formula & space group & case & experimental value & theory & volume [Å³/atom] \\
\hline
Al$_3$YLa$_2$O$_9$ & Cmmm & ε$_{biax}$ = +2.4% in the (001) plane & - & SevenNet-0 (machine-learned potential) & 11.1 \\
ordered Sb$_{0.5}$P$_{1.5}$Ga$_{0.5}$Al$_{0.5}$ & P3m1 & - & - & DFT-PBE & 24.4 \\
ordered Ge$_{0.25}$Si$_{0.75}$O$_2$ & Pmmm & ε$_{biax}$ = +2.4% in the (001) plane & - & rigid-ion Morse (force field) & 8.9 \\
Hf2N2S & P-3m1 & - & - & DFT-r2SCAN & 14.2 \\
V$_2$ZrNbSi$_4$ & Pmm2 & - & - & MACE-MPA-0 (machine-learned potential) & 15.2 \\
SnZnO$_3$ & R32 & - & - & MACE-MPA-0 (machine-learned potential) & 11.8 \\
Sc4YN5 & I4/mmm & - & - & BLYP & 12.6 \\
SrTi2B2O7 & R32 & -1.5% uniaxial strain along [11-20] & - & PET-OMat-S (machine-learned potential) & 16.1 \\
SnGeSi & Imm2 & +2% uniaxial strain along [100] & - & DFT-PBE & 26.8 \\
TiBaO$_3$ & Amm2 & ε$_{biax}$ = -2.4% in the (001) plane & unstrained TiBaO3 (Amm2): volume 12.87 Å³/atom (diffraction) & DFT-PBEsol & 12.4 \\
Mn2Te3 & R-3c & - & - & MACE-MPA-0 (machine-learned potential) & 25.8 \\
NiCo$_2$Fe$_3$ & Cmmm & ε$_{biax}$ = +2% in the (001) plane & - & DFT-PBE & 11.5 \\